[PET-OMat-S (machine-learned potential)] TiNi3Al2 (space group P-3m1): heat of formation = -0.60 eV atom⁻¹
[MACE-MPA-0 (machine-learned potential)] ScAl5In2N8 (space group P2/m): Hill-averaged shear modulus GH = 129.0 GPa, modulus of elasticity (Hill average) = 323.9 GPa, frequency of the highest optical mode at Γ in the computed cell = 700.8 cm⁻¹, alloy formation enthalpy from the R-3m parent compounds Sc3InN4 and Al3InN4 = 28.48 meV per atom
[PW91] ZrB2, film with its surfaces parallel to the (11-20) planes, approximately 9 Å thick, with Hf on the outermost Zr sites: WF = 4.28 eV
[r2SCAN meta-GGA] Y3AlN4 (space group P-43m): calculated maximum bandgap in the neighbourhood of the Fermi energy = 1.059 eV, calculated E_LUMO − E_HOMO = 1.059 eV
[DFT-LDA] Heusler TiRu2Al (space group Fm-3m), Cd substituting for Al, 1 in 8 (remark: doubtful): electronic density of states near the Fermi level (within about 0.4 eV) = 0.749 states/eV per atom
[DFT (PBEsol)] Sn3Ge2SiN8 (space group C2/m), Sb(Sn) center (6-fold site), 1/6 substitution: a-axis lattice constant = 10.40 Å, b-axis length = 6.061 Å, unit cell dimension c = 6.089 Å, mean dopant-site bond length (CN = 6) = 2.105 Å, change in cell volume per atom = 0.804 %
[HSE06@PBE] AlGa5P6 (space group Cm), (010) surface plane, 5.8 Å slab: E_vac − E_CBM = 4.80 eV
[DFT (PBEsol)] GeSe2 (space group Fdd2), (100) surface plane, 12.7 Å slab: valence band maximum below the vacuum level = 5.46 eV
[HSE03] ordered Hg0.5Cd0.5Se, film with its surfaces parallel to the (11-20) planes, approximately 9 Å thick, with Te on the outermost Se sites: E_vac − E_CBM = 4.07 eV
[DFT (PBEsol)] Ca2Ti2MnO8 (space group C2/m): compression modulus = 137 GPa
[DFT (PBE)] Ge3Si3N8 (space group P-6), In substituting for Si, 1 in 6 (remark: doubtful): net spin magnetization integrated over the cell = 0.408 μB, maximum local spin moment = 0.098 μB
[optB88-vdW] Ta2VC3 (space group Immm), (010) surface plane, 4.4 Å slab: WF = 3.82 eV
[PET-MAD-S 1.6 (machine-learned potential)] ThCr2Si2-type BaPd2As2, Sr(Ba) center, 1/5 substitution: substitution energy = 0.00 eV
[DFT (PBE)] NaFeO2 (space group C2/m), Ag substituting for Na, 1 in 8: a-axis lattice constant = 5.389 Å, b-axis length = 3.016 Å, unit cell dimension c = 5.709 Å, mean dopant-site bond length (CN = 6) = 2.451 Å, change in cell volume per atom = 1.160 %
[MACE-MPA-0 (machine-learned potential)] Sc2TaNbO8 (space group P2): polycrystalline transverse sound velocity = 3.399 km s⁻¹, ΘD (elastic) = 494.9 K
[PBEsol+U] rutile (TiO2), (110) surface plane, 6.5 Å slab: E_vac − E_CBM = 4.73 eV; vs experiment: TiO2 (rutile, P42/mnm): electron affinity = 4 eV (single crystal, vacuum-reduced n-type, derived using Au work function 4.9 eV, Au Schottky barrier height)
[DFT (PBE)] rutile VO2 (space group P42/mnm), (100) surface, 6.9 Å film: WF = 5.78 eV; vs experiment: VO2 (P21/c): work function = 4.81 eV
[DFT (PBEsol)] ilmenite-type LiNbO3 (space group R-3): a-axis lattice constant = 5.190 Å, unit cell dimension c = 14.15 Å, ρ = 4.462 g cm⁻³, mean NN distance = 1.935 Å, minimum atomic pair distance r_min = 1.885 Å; vs experiment: a = 5.212, c = 14.356 Å (powder, Powder X-ray Rietveld refinement); LiNbO3 (point group 3m, R3c): density = 4.7 g/cm³ (single crystal)
[PBE+D3(BJ)] SnSTe, ultrathin sheet (remark: doubtful): WF = 5.55 eV
[DFT (PBEsol)] zinc-blende CdSe (space group F-43m), S substituting for Se, 1 in 16: calculated maximum bandgap in the neighbourhood of the Fermi energy = 0.500 eV, calculated E_LUMO − E_HOMO = 0.500 eV; vs experiment: undoped CdSe (zincblende, F-43m): band gap = 1.67 eV
[DFT (PBEsol)] YGaN2 (space group P-4m2), neutral Ga vacancy, 32-atom cell, from the pure elements: formation enthalpy = 5.88 eV
[rigid-ion Morse (force field)] ordered Sn0.5Ge0.5O2 (space group P21/c): volume = 10.0 A^3/atom
[rev-vdW-DF2] α-PtO2 (space group P-3m1), ultrathin sheet, 2-layer slab: cleavage energy Ecl = 0.39 J m-2
[CHGNet 0.3.0 (machine-learned potential)] antifluorite K2S: volume = 34.7 A^3/atom; vs experiment: volume = 33.65 Å³/atom (diffraction)
[DFT (PBEsol)] fcc Ru, (111) surface plane, 8.7 Å slab: electronic density of states near the Fermi level (within about 0.2 eV) = 1.619 states/eV per atom
[DFT (PBEsol)] Sn3Se2Te (space group Immm), (100) surface plane, 8.7 Å slab: calculated minimum vertical band gap = 0.491 eV
[DFT (PBEsol)] TaWMo5P7 (space group P3m1): electronic density of states near the Fermi level (within about 0.4 eV) = 0.394 states/eV per atom
[DFT-LDA] Li3Mo2AlO6 (space group C2/m), (100) surface, 13.5 Å film: mean NN distance = 1.932 Å, vertical distance between the film's topmost and bottommost nuclei = 12.09 Å, minimum atomic pair distance r_min = 1.781 Å
[TPSS] delafossite AgAlO2 (space group R-3m), neutral O vacancy, 28-atom cell, from the pure elements (remark: doubtful: it includes the strain energy of another functional's geometry): formation enthalpy = 4.62 eV
[DFT (PBE)] β-Sn3N4, (0001) surface plane, 5.2 Å slab: γ_surf = 1.54 J m-2
[optB86b-vdW] AgNO2 (space group Imm2), ultrathin sheet, number of layers: 1: valence band maximum below the vacuum level = 6.56 eV
[DFT (PBE)] InGaNSb (space group R3m): electronic density of states near the Fermi level (within about 0.2 eV) = 0.205 states/eV per atom